First-principles data

LaCoAl6 (P4/mmm, no. 123), Ge-on-Al substitution (GeAl) (5-fold site), site fraction 1/24 / PBEsol / N(E) within ~0.4 eV of E_F: 0.373 states/eV per atom
γ′-TaCo3, Re-on-Ta substitution (ReTa), site fraction 1/8 / PBEsol+DMFT / largest local d moment surviving at long times in the paramagnet: 0.215 μ_B / largest instantaneous d-shell moment m_inst: 1.449 μ_B
Pb6SnS7 (R-3), As substituting for S (next to 6 Pb), 1 in 28 / HSE06 (remark: doubtful: the k-mesh, or the interpolation on it, may be too coarse) / calculated maximum gap around the Fermi energy: 0.522 eV
Ti3Ir (Fm-3m, no. 225) / r2SCAN / volume: 15 Å³ per atom; vs measured: Ti3Ir (Pm-3n): volume 15.71 Å³/atom (diffraction)